Simulation summary

compound	space group	case	functional	volume [Å³ per atom]	expt.
B2Al2NAs2P	P1	-	r2SCAN meta-GGA	14.3	-
TaNbCSe2	No. 12	-	rVV10	17.9	-
SrCaZrPbO6	No. 146	+1.6% uniaxial strain along [1-100]	MACE-MPA-0 (machine-learned potential)	14.7	-
MoRh	No. 65	-	r²SCAN+SOC	14.5	-
ScRuCo2C	No. 123	-2% biaxial strain in the (001) plane	optB88-vdW	11.6	-
cubic mercury telluride	No. 216	-	r2SCAN meta-GGA	35.5	volume 33.70 Å³/atom (diffraction)
iron digermanide	No. 140	at 6 GPa	DFT (PBEsol)	13.2	-
Ca2Cu2AsSb	P-6m2	-2.4% biaxial strain in the (10-10) plane	r²SCAN+SOC	20.9	-
SrNb2Pt2	No. 139	-	DFT (PBEsol)	21.2	-
Hf3Fe2Ni	No. 123	-	DFT (PBEsol)	15.1	-
InGaAl2Sb4	No. 82	-	PET-OMat-S (machine-learned potential)	31.7	-
MoTi3N4	No. 47	-	MACE-MPA-0 (machine-learned potential)	9.6	-
WRh2Ni	No. 139	-	AM05	13.1	-
Ag2Al	No. 36	-	r2SCAN meta-GGA	16.9	-
Ga7As6P	I-4m2	-	PET-MAD-S 1.6+D3(BJ) (machine-learned potential)	22.1	-
B2CSe	I-42d	-	PET-OMat-S (machine-learned potential)	9.9	-
AgHgBiF6	No. 143	-	vdW-DF3-opt1	13.5	-
Hf3Rh	Fm-3m	-	PET-OMat-S (machine-learned potential)	19.3	-
Sb2S	No. 129	-	optB88-vdW	26.6	-
Ti2NbCu	No. 225	-	r2SCAN meta-GGA	15.5	-
Sr2CaMgZn2N4	No. 38	-	rev-vdW-DF2	17.2	-
GaAlB2Sb4	No. 8	-	r2SCAN meta-GGA	23.2	-
AgSb	No. 225	-	SCAN+rVV10	22.9	-
In5AlAs3P3	No. 156	-	PET-MAD-S 1.6 (machine-learned potential)	26.1	-